Computed values

MACE-MPA-0 (machine-learned potential) run on In2GaPAs2 in Imm2, No. 44 finished: cell volume per atom = 26.6 A^3/atom
r2SCAN+D3(BJ) run on ordered GaTe0.5Se0.5 in P-6m2, No. 187 finished: min. optical phonon freq. at Γ (imag. as negative) = 18.17 cm⁻¹
PBE run on hcp Rh in P6_3/mmc, No. 194 (remark: without LO-TO splitting) finished: highest Γ-point phonon frequency = 244 cm⁻¹
LDA run on In4PAs2Sb in Pm finished: minimum first-shell distance around In = 2.548 Å, longest In–neighbour distance in the first coordination sphere = 2.767 Å
PBE run on Hf3Zr3Al6C10 in P3m1, at 10 GPa finished: a-axis length = 3.299 Å, lattice constant c = 27.12 Å, calculated density = 7.090 g/cm³, average distance from each atom to its closest neighbor = 2.114 Å, minimum first-shell distance around Al = 1.905 Å, longest Al–neighbour distance in the first coordination sphere = 2.031 Å
WC run on Co3Sn3Si in Cm (remark: doubtful: it includes the strain energy of another functional's geometry) finished: ΔE_f = -0.17 eV atom⁻¹
r2SCAN run on GeSi5 in P2/m, No. 10 (remark: without LO-TO splitting) finished: highest Γ-point phonon frequency = 512 cm⁻¹
PET-OMat-S (machine-learned potential) run on YPt4B in P6/mmm, No. 191 finished: cell volume per atom = 16.4 A^3/atom
MACE-MPA-0 (machine-learned potential) run on NaSr2OsS6 in Fm-3m, No. 225, P = 1.5 GPa finished: cell volume per atom = 23.1 A^3/atom
LDA run on GaN in P6_3/mmc, No. 194 finished: cell volume per atom = 15.3 A^3/atom [measured: GaN (P63mc): volume 11.52 Å³/atom (diffraction)]
PBE+D3(BJ) run on Mo3ReS4Se4 in P3m1, No. 156, (0001) in-plane biaxial strain of -2.25% finished: perpendicular strain ε_⊥ along the (0001) normal = 0.947 %
PBE run on Ba3Ti2SnO9 in Cmmm, No. 65, (001) in-plane biaxial strain of -2% finished: elastic strain energy = 11.13 meV/atom, mean in-plane stress σ_∥ (positive = tensile) = -6.614 GPa
PBEsol run on CuAu3 in Pm-3m finished: Voigt–Reuss–Hill shear modulus = 35.94 GPa, Hill-averaged Young's modulus = 100.8 GPa, elastic constant C11 = 200.4 GPa, elastic constant C12 = 156.7 GPa, elastic constant C44 = 50.15 GPa, isotropic Poisson ratio (VRH) = 0.402
PBE run on A-type Lu2O3 in P-3m1 finished: computed band gap = 3.73 eV [measured: Lu2O3 (cubic, Ia-3): band gap 5.8 eV]
LDA run on Au in Fm-3m, No. 225, biaxially strained by +1.6% in the (001) plane, cell otherwise fixed finished: density of states N(E) averaged over approximately E_F ± 0.2 eV = 0.288 states/eV per atom, avg. Fermi velocity v_F = 13.27 10⁵ m/s, elastic strain energy = 9.651 meV/atom, mean in-plane stress σ_∥ (positive = tensile) = 5.569 GPa
PBE0@PBE run on HfSnO4 in Cmmm, No. 65, (100) in-plane biaxial strain of +1.6% finished: computed minimum direct energy gap = 4.466 eV